* AlCu (P6̄m2, no. 187): PBE cell parameter a 2.797 angstrom, unit-cell edge length c 4.062 angstrom, ρ 5.461 g/cm³, average nearest-neighbour interatomic distance 2.595 angstrom, smallest first-neighbour distance of aluminum 2.595 angstrom, longest Al–X distance (X = first-shell neighbor) 2.797 angstrom [lab value: AlCu (body-centered orthorhombic): density = 5.13 g/cm³]
* thortveitite-type copper pyrophosphate, constrained to the Mn₂P₂O₇ lattice: PBE density of states N(E) averaged over approximately EF ± 0.4 eV 0.385 states/eV per atom, spin polarisation near the Fermi level -72.50 %, largest single-site spin moment (m_max) 0.635 Bohr magnetons
* B11 ZrAg (P4/nmm): PBEsol mean atomic volume 19.4 Å3/atom [lab value: volume = 19.85 Å³/atom (diffraction)]
* HfZr2O6 (C2), -1.2% uniaxial strain along [100]: PBE calculated E_gap 4.58 eV
* NbTi3O8 (C2/m), -1.2% uniaxial strain along [100]: PBE cell parameter a 9.300 angstrom, lattice constant b 5.992 angstrom, unit-cell edge length c 4.741 angstrom, ρ 4.583 g/cm³, average nearest-neighbour interatomic distance 1.983 angstrom, smallest first-neighbour distance of niobium 2.001 angstrom
* lead (Fm3̄m, no. 225): MACE-MPA-0 (machine-learned potential) mean atomic volume 31.3 Å3/atom [lab value: volume = 30.32 Å³/atom (diffraction)]
* ordered Mg₀.₇₅Cd₀.₂₅O (Pm3̄m, no. 221), 3 GPa: PBEsol lowest optical phonon frequency at Γ (imaginary shown as negative) 138.4 1/cm, average ε∞ 3.913, polarization-averaged long-wavelength refractive index 1.978, signed birefringence (nε − nω) 0.000
* ordered Ge₀.₅Si₀.₅ZrO₄ (Cmmm, no. 65), Cmm2 chemical order, 80% hetero-pairs: PBE energy per atom referenced to the Cmm2-ordered phase with 60% unlike pairs 7.197 meV per atom
* KCuMnF₆ (P1̄, no. 2): PBE+U calculated k-mesh bandgap (can be wider than the actual bandgap, values under 0.1 eV given as 0) 1.12 eV
* Al₆P₅N (P31m, no. 157): GFN1-xTB (tight binding) mean atomic volume 19.8 Å3/atom
* ordered Ga₀.₂₅Al₀.₇₅N (P3m1, no. 156), -1.5% (0001) biaxial strain: revPBE+D3(BJ) directionally averaged hole effective mass (harmonic mean) 0.695 m_0
* HfSiC₂ (P3m1, no. 156), +3% (0001) biaxial strain: WC (remark: doubtful) electron effective mass 0.58 m_0